Simulation summary

| Formula | Symmetry | Theory | Remark | Volume per atom [Å³ per atom] | observed |
|---|---|---|---|---|---|
| monoclinic Sc2Zn2Sn | C2/m | GGA-PBEsol | - | 18.5 | - |
| tetragonal K2CdSnS4 | I-42m | r2SCAN meta-GGA | - | 25.7 | - |
| hexagonal Sc6IrTe2 | P-62m | r2SCAN meta-GGA | - | 22.2 | - |
| monoclinic RbLiCd3O4 | Cm | GGA-PBEsol | - | 15.3 | - |
| monoclinic zinc monoxide | Cm | SevenNet-0 (machine-learned potential) | - | 12.4 | ZnO (P63mc): volume 11.80 Å³/atom (diffraction) |
| monoclinic Hg6Cd2SeS3Te4 | Pm | Stillinger-Weber (force field) | - | 29.5 | - |
| YHOSe | P21/m | r2SCAN meta-GGA | - | 16.8 | - |
| trigonal Sn3SiO8 | P3 | HSE06 hybrid DFT | - | 21.9 | - |
| triclinic Cd4ZnHgTe6 | P1 | GGA-PBEsol | - | 33.1 | - |
| orthorhombic Mg2YAg | Imm2 | GGA-PBEsol | - | 21.6 | - |
| orthorhombic CdZnTe2 | Pmc2_1 | r2SCAN meta-GGA | - | 31.8 | - |
| Ca5MgS6 | C2/m | SevenNet-l3i5 (machine-learned potential) | - | 22.5 | - |
| orthorhombic HfZrN2 | Pmmn | PET-OMat-S (machine-learned potential) | - | 11.9 | - |
| triclinic Zr4I4Br3Cl | P1 | rVV10 | - | 29.9 | - |
| trigonal RbLiGeF6 | P312 | r2SCAN meta-GGA | - | 15.4 | - |
| tetragonal Cs4KCuO2S | P4/mmm | GGA-PBEsol | - | 32.7 | - |
| monoclinic HfNbTi2C4 | Cm | r2SCAN meta-GGA | - | 11.0 | - |
| monoclinic In4Al4P6SbAs | Cm | GGA-PBEsol | - | 24.1 | - |
| Cu3SbTe3Se | Cm | PET-OMAD-S (machine-learned potential) | - | 26.0 | - |
| tetragonal CaZn6Ge2 | P4/mmm | GGA-PBEsol | - | 16.6 | - |
| orthorhombic Co2Al | Cmmm | GGA-PBEsol | - | 11.0 | - |
| FeCr2Se4 | C2/m | MACE-MPA-0 (machine-learned potential) | - | 19.2 | - |
| MgZrPtAg | F-43m | SevenNet-0 (machine-learned potential) | - | 18.3 | - |
| tetragonal CsKPdH4 | I-4m2 | PET-MAD-S 1.6 (machine-learned potential) | - | 22.1 | - |
| tetragonal CrCo4 | I4/m | r2SCAN meta-GGA | doubtful | 11.2 | - |
| MgPdGa | Pnma | r2SCAN meta-GGA | - | 16.4 | - |
| rhombohedral Pt3Te8 | R-3 | GGA-PBEsol | - | 24.5 | - |
| Mg4La2PdPt | Amm2 | GGA-PBEsol | - | 22.9 | - |
| tetragonal Rh5InAl4 | P4/mmm | GGA-PBEsol | - | 13.8 | - |
| antimonselite (diantimony triselenide) | - | PET-OMAD-S+D3(BJ) (machine-learned potential) | - | 24.6 | volume 27.09 Å³/atom (diffraction) |
| tetragonal Cs4K4TeSe3 | I4mm | HSE06 hybrid DFT | - | 42.4 | - |
| tetragonal Lu4SnGeTe2 | I-4 | HSE06 hybrid DFT | - | 38.1 | - |